[RPBE//rev-vdW-DF2] Co3C (Pnma) (remark: only collinear orders in a small cell were searched): total magnetic moment per formula unit = 3.12 μB, maximum local moment m_max = 1.09 μB
[optB88-vdW//rev-vdW-DF2] Co2B (I4/mcm) (remark: only collinear orders in a small cell were searched): total magnetic moment per formula unit = 1.9 μB, maximum local moment m_max = 0.97 μB; vs measured: ordered moment = 0.8 μB (tetragonal CuAl2-type, for Co)
[rev-vdW-DF2] Co2Si (Pnma) (remark: a lower electronic state may exist; only collinear orders in a small cell were searched): total magnetic moment per formula unit = 0.49 μB, maximum local moment m_max = 0.33 μB
[optB88-vdW//rev-vdW-DF2] Co3B (Pnma) (remark: a lower electronic state may exist; only collinear orders in a small cell were searched): total magnetic moment per formula unit = 3.4 μB, maximum local moment m_max = 1.18 μB; vs measured: ordered moment = 1.116 μB (for Co, saturation magnetization)
[RPBE//rev-vdW-DF2] TiBr2 (P-3m1) (remark: has imaginary modes; open d shells are described poorly without a U; only collinear orders in a small cell were searched): total magnetic moment per formula unit = 1.35 μB, maximum local moment m_max = 1.16 μB
[r2SCAN+rVV10//rev-vdW-DF2] cubic Co3O4 (remark: open d shells are described poorly without a U; only collinear orders in a small cell were searched): total magnetic moment per formula unit = 0.00 μB, maximum local moment m_max = 2.52 μB; vs measured: ordered moment = 3.25 μB (for Co, 4.2 K, Co2+ site)